Computed values

Sr2PbV2O8 in R3m, (11-20) surface / r2SCAN+U / γ_surf 0.59 J/m²
Pd3Tl2P in Cmcm / r2SCAN meta-GGA / net magnetization 0.00 μB/atom
Mn5Ir in Cmmm / r2SCAN meta-GGA / energy cost of the most favourable interchange of two atoms of different species 0.39 eV
SrAgTeF in P4/nmm / HSE06 hybrid DFT / calculated band-gap energy 2.29 eV
PbCu2SiS4 in P3221 / r2SCAN meta-GGA / formation energy from the elements -0.58 eV per atom
Au6InAl2 in C2/c, (10-1) surface / r2SCAN meta-GGA / vacuum work function 4.47 eV
Rb2InGe4As7 in Cm / r2SCAN+rVV10 / calculated density 4.75 g/cm^3 / E_coh 3.30 eV per atom
CaBe2P2 in P-3m1 / HSE06 hybrid DFT / calculated minimum vertical gap between the valence and conduction bands 2.18 eV
Cu3TaSe3S in R3m / r2SCAN meta-GGA / net magnetization 0.00 μB/atom
BaBiO3 in Pm-3m / r2SCAN meta-GGA / K0 122 GPa [experiment: BaBiO3 (C2/m): bulk modulus 157 GPa (high-pressure X-ray diffraction)]
Hf2Al3C4 in P63/mmc, neutral carbon-site vacancy, C-rich growth conditions / r2SCAN meta-GGA / formation energy E_f 2.46 eV
PbZr3O7 in P21/m / HSE06 hybrid DFT / calculated band-gap energy 4.25 eV
MoPd3 in R-3m / r2SCAN+rVV10 / K0 218 GPa
FeIn31Te16S32 in Cm / r2SCAN+rVV10 / calculated band-gap energy 1.16 eV
Cu(SCN)2 in P-1 / r2SCAN+rVV10 / atomic volume 16.7 Å³/atom [experiment: volume 17.25 Å³/atom (300 K, diffraction)]
Al32Ge16SeS15 in P-4 / r2SCANh / calculated band-gap energy 1.92 eV